With PBEsol, we obtain for BaZrPd₂Sb₂ (barium zirconium palladium antimonide) (P3̄m1) (+1.5% biaxial strain in the (0001) plane) a DOS near EF (about ±0.2 eV) of 0.583 states/eV per atom, an E(ε) − E(0) of 6.230 meV per atom and a ⟨σ∥⟩ (tension positive) of 2.535 GPa.
Calculations on MoTe2 (P63mc) (on the lattice of ZrTe2) with r2SCAN+rVV10 yield a DOS near EF (about ±0.2 eV) of 0.860 states/eV per atom.
Calculations on W2Ru (I4/mmm) with r²SCAN yield a ΔHf of 0.27 eV per atom.
Calculations on Y2ZnSnO6 (C2/m) with HSE06 yield a computed lowest direct bandgap of 4.412 eV and a median energy of optical excitations of 10.20 eV.
With HSE06, we obtain for the Hf-Sc-Ga compound HfSc₂Ga₄ (Immm) (on the lattice of HfTi2Ga4) a DOS near EF (about ±0.2 eV) of 0.614 states/eV per atom.
Calculations on InGaSe2 (P42/m) with LDA yield a lowest photon energy hν with α ≥ 10 μm⁻¹ of 1.436 eV, a reflectance at 589 nm of 31.74 %, a refractive index at 589 nm of 3.418, an absorption index k at 589 nm of 0.715, a refractive index at 193 nm of 1.421 and an absorption index k at 193 nm of 1.898.
With TASK, we obtain for C₈H₃₂N₄O₁₆P₄ (I4̄) (at 4 GPa) (remark: doubtful) a directional harmonic mean hole mass ⟨1/mh*⟩⁻¹ of 6.328 m_0.
With r²SCAN, we obtain for Fe₄Ga₃Si (iron gallium silicide) (Im3̄m) a mass density of 7.881 g cm⁻³, a mean nearest-neighbour (NN) spacing of 2.507 angstrom, an a of 5.790 angstrom and an average of the 8 shortest interatomic distances from the Ga site of 2.507 angstrom.
Calculations on the Ta-W-Ru compound TaW₆Ru (P4/mmm) with HSE06 yield a B0 of 314 GPa.
With HISS, we obtain for the Mn-Pt-Cu-Ag compound Mn₄Pt₂CuAg (C222) (+2% biaxial strain in the (001) plane) a DOS near EF (about ±0.2 eV) of 0.278 states/eV per atom, a spin polarisation in the vicinity of the Fermi level of -2.27 % and a highest spin moment of any atom of 4.443 μB.
With PBEsol, we obtain for the Sr-Sc-Pt-Ga compound Sr₂ScPt₄Ga₃ (P4̄m2) a cell volume per atom of 19.8 Å³/atom.
Calculations on the Nb-Mo compound NbMo₇ (P4/mmm) (at 5 GPa) with r²SCAN yield a cell volume per atom of 15.6 Å³/atom.
Calculations on KAlTe2 (P42/m) with r²SCAN yield an average electron effective mass of 0.72 m_0.
Calculations on MoAl₂SbO₈ (Cmmm) with r²SCAN (remark: not the ground state) yield a ΔHf of -2.50 eV per atom.
With r²SCAN, we obtain for the Au-Zn compound AuZn₅ (P2₁/m) (-2.25% biaxial strain in the (010) plane, other dimensions held) a DOS near EF (about ±0.4 eV) of 0.238 states/eV per atom, an E(ε) − E(0) of 11.14 meV per atom and a ⟨σ∥⟩ (tension positive) of -5.193 GPa.
With LDA, we obtain for Pb2HfTiO6 (Fm-3m) a computed band gap Eg of 2.35 eV.
With PBEsol, we obtain for Zr₃O (zirconium oxide) (R3̄c) (+0.75% uniaxial strain along [11-20]) a DOS near EF (about ±0.2 eV) of 0.445 states/eV per atom, an E(ε) − E(0) of 0.427 meV per atom and a uniaxial stress (+ tensile, − compressive) of 1.039 GPa.
In the lab, BaZrO3 (Pm-3m) shows a volume of 14.73 Å³/atom (diffraction). With HSE06, we obtain for BaZrO3 (I4/mcm) a cell volume per atom of 14.7 Å³/atom.
Calculations on the Co-Ag compound Co₇Ag (Fm3̄m) with BEEF-vdW yield a magnetic moment of 1.50 μ_B/atom.
With rev-vdW-DF2, we obtain for the V-Ru compound V₅Ru₃ (P4/mmm) (+2.25% biaxial strain in the (001) plane, other dimensions held) a DOS near EF (about ±0.2 eV) of 1.177 states/eV per atom.
With PBEsol, we obtain for CuInSi2O6 (R3) (remark: doubtful: the gap is so narrow that the bands may be inverted) an average electron effective mass of 0.36 m_0.
Calculations on La₄GePTe₂ (P2/m) with SOGGA yield a computed band gap Eg of 0.00 eV.
With r²SCAN, we obtain for PdPt₅B₂ (palladium platinum boride) (Immm) a ΔHf of -0.22 eV per atom.
With N12, we obtain for C₂N₂Se (Pbca) (on the lattice of C2N2S) a directional harmonic mean hole mass ⟨1/mh*⟩⁻¹ of 1.871 m_0.